DFT results

We ran GW (G0W0@PBE) on cubic calcium fluoride and found that its calculated minimum direct band gap is 10.99 eV. As measured, it has a smallest direct gap of 11.7 eV (fluorite, single crystal, Γ15-Γ1 interband transition, above exciton peak, reflection spectra).
We ran HSE on cubic PbCaTiSnO6 (space group F-43m) and found that its calculated minimum direct band gap is 4.843 eV.
We ran GW (G0W0@PBE) on cubic CsSnBr3 (space group Pm-3m) and found that its calculated minimum direct band gap is 1.176 eV.
We ran PBE+D3(BJ) on RbAu3S2 (space group C2/m) and found that its calculated minimum direct band gap is 1.479 eV.
We ran HSE06@PBE on monoclinic SnZn3O4 (tin zinc oxide) (space group Cm) and found that its calculated minimum direct band gap is 2.268 eV.
When K4SrSe2F2 (space group P4/mmm) (-1.2% uniaxial strain along [001]) is calculated with PBE+D3(BJ), the calculated minimum direct band gap is 1.292 eV.
We ran LDA on trigonal Be2SbI (space group P3m1) and found that its calculated minimum direct band gap is 0.764 eV.
We ran HSE on orthorhombic InGa2Al2P5 (indium gallium aluminum phosphide) (space group Imm2) (ε_biax = -2.4% in the (010) plane) and found that its calculated minimum direct band gap is 1.834 eV.
When hexagonal delafossite ScCuO2 (ε_biax = -1.2% in the (10-10) plane) is calculated with B3LYP, the calculated minimum direct band gap is 4.138 eV. In experiments on unstrained ScCuO2 (3-layer polytype, R-3m), the optical gap is 3.88 eV (powder, UV-vis absorption spectra).
When trigonal NaLiTa2O4 (sodium lithium tantalum oxide) (space group P-3m1) (ε_biax = +1.6% in the (0001) plane) is calculated with WC, the calculated minimum direct band gap is 1.163 eV.
We ran RPBE+D3 on γ-silicon nitride (space group Fd-3m) and found that its calculated minimum direct band gap is 3.471 eV. As measured, Si3N4 (Fd-3m) has a band gap of 4.8 eV (c (cubic)).
When rutile (titania) is calculated with WC, the calculated minimum direct band gap is 1.804 eV. In the lab, TiO2 (P42/mnm) shows a smallest direct gap of 3.2 eV (rutile).
When tetragonal yttrium tantalate (space group I-4m2) (ε_biax = +2.4% in the (001) plane) is calculated with LDA, the calculated minimum direct band gap is 2.870 eV. When unstrained YTaO4 (C2/c) is measured, the band gap is 5.0 eV (transmittance).
When KBiS2 (space group R-3m) (on the lattice of TlBiS2) is calculated with GGA-PBE, the calculated minimum direct band gap is 1.771 eV. Measurements on unstrained KBiS2 (alloy, Fm-3m) find a band gap of 1.23 eV (diffuse reflectance).
We ran GGA-PBEsol on CuGaPCl (space group R3m) (+1.5% uniaxial strain along [0001]) and found that its calculated minimum direct band gap is 1.212 eV.
When trigonal ordered Si0.5Ge0.5 (space group P3m1) is calculated with GGA-PBEsol, the calculated minimum direct band gap is 0.767 eV.